Simulation summary

Task: estimate the GGA-PBEsol result for orthorhombic CaO3V (space group No. 63).
Answer: volume 16.5 Å3/atom

Q: What does GGA-PBEsol give for monoclinic Co2GePt2Si3 (space group No. 6)?
A: The volume is 13.4 Å3/atom.

Task: estimate the GGA-PBEsol result for hexagonal O2SeZn3 (space group No. 187) (at 5 GPa).
Answer: volume 14.2 Å3/atom

Q: What does PET-OMat-S (machine-learned potential) give for tetragonal Co5NiTa2Ti2 (space group No. 99) ([001] axis strained uniaxially by +2%)?
A: The volume is 13.3 Å3/atom.

Task: estimate the SevenNet-l3i5 (machine-learned potential) result for WSiC2 (space group P3m1) (P3m1 order with 25% unlike pairs).
Answer: volume 11.7 Å3/atom

Q: What does GGA-PBEsol give for rocksalt indium nitride ([001] axis strained uniaxially by -0.8%)?
A: The volume is 12.8 Å3/atom.
As measured, unstrained InN (P63mc) has a volume of 15.39 Å³/atom (diffraction).

Task: estimate the PET-OMat-S (machine-learned potential) result for monoclinic Ge2Se3Sn2Te3 (space group No. 8).
Answer: volume 28.0 Å3/atom

Q: What does revPBE give for CsCl-type OsZr?
A: The volume is 17.9 Å3/atom.
Experiment gives it a volume of 17.37 Å³/atom (diffraction).

Q: What does GGA-PBEsol give for monoclinic HfO8Ti2W (space group No. 6) (under biaxial strain of +0.5% in the (001) plane)?
A: The volume is 11.1 Å3/atom.

Task: estimate the GGA-PBE result for cubic MgO4Zn3 (space group No. 215).
Answer: volume 12.3 Å3/atom

Q: What does GGA-PBEsol give for tetragonal AlHgInTe4 (space group No. 82) ([110] axis strained uniaxially by +2.4%)?
A: The volume is 33.1 Å3/atom.

Task: estimate the MACE-MPA-0 (machine-learned potential) result for tetragonal BiHf2KS6 (space group No. 123).
Answer: volume 24.6 Å3/atom

Q: What does PBE+U give for Gd3Fe4Ge4 (space group Immm)?
A: The volume is 17.9 Å3/atom.

Q: What does PBE+U give for orthorhombic F2FeO3W (space group No. 63)?
A: The volume is 13.8 Å3/atom.

Task: estimate the GGA-PBE result for monoclinic C2Hf3N2Nb (space group No. 8) ([001] axis strained uniaxially by -1.5%).
Answer: volume 11.8 Å3/atom

Task: estimate the DFT-LDA result for tetragonal CsF6Na2Sc (space group No. 87).
Answer: volume 17.2 Å3/atom

Task: estimate the MS2 result for monoclinic AlInN3Y (space group No. 12).
Answer: volume 12.1 Å3/atom

Q: What does GGA-PBE give for rutile iridium oxide ([001] axis strained uniaxially by -1%)?
A: The volume is 10.9 Å3/atom.
As measured, unstrained IrO2 (P42/mnm) has a volume of 10.68 Å³/atom (diffraction).

Q: What does PET-OMat-S+D3(BJ) (machine-learned potential) give for trigonal selenium (space group No. 154) (under biaxial strain of -1.6% in the (10-10) plane)?
A: The volume is 25.0 Å3/atom.
In experiments on unstrained Se (P3121), the volume is 26.10 Å³/atom (diffraction).

Task: estimate the GGA-PBE result for AuSbSe2 (space group P3m1).
Answer: volume 30.5 Å3/atom

Task: estimate the GGA-PBE result for alpha-Sn (space group Fd-3m).
Answer: volume 36.5 Å3/atom
Measurements on it find a volume of 34.19 Å³/atom (diffraction).

Task: estimate the DFT-LDA result for cubic Ir3Pd (space group No. 221).
Answer: volume 13.9 Å3/atom

Q: What does GFN1-xTB (tight binding) give for Mo6S8Sn Chevrel phase ([0001] axis strained uniaxially by +1.6%)?
A: The volume is 18.9 Å3/atom.
In experiments on unstrained Mo6S8Sn (R-3), the volume is 18.39 Å³/atom (diffraction).

Q: What does PET-MAD-S 1.6+D3(BJ) (machine-learned potential) give for tetragonal lanthanum oxyiodide (space group No. 129)?
A: The volume is 25.6 Å3/atom.
In the lab, it shows a volume of 26.12 Å³/atom (diffraction).